DFT results

We ran DFT-r2SCAN on TiW3 [C2/m, #12] (uniaxial [010] strain of -1%) and found that its computed band gap is 0.00 eV. We ran HSEsol on Cs2PtCl6 [Fm-3m, #225] (uniaxial [001] strain of +0.75%) and found that its computed band gap is 3.42 eV. When unstrained Cs2PtCl6 (Fm-3m) is measured, the optical gap is 2.16 eV (powder). When InGaSb2 [P3m1, #156] (-3% (10-10) biaxial strain, out-of-plane dimension fixed) is calculated with DFT-HSE06 (remark: doubtful: the step to a band edge, which was taken from another method's bands, may not hold here), the computed band gap is 0.00 eV. Measurements on unstrained Ga0.5In0.5Sb (alloy, F-43m) find a band gap of 0.43 eV. We ran vdW-DF2 on Pb2ZrTiO6 [P4/mmm, #123] and found that its computed band gap is 1.73 eV.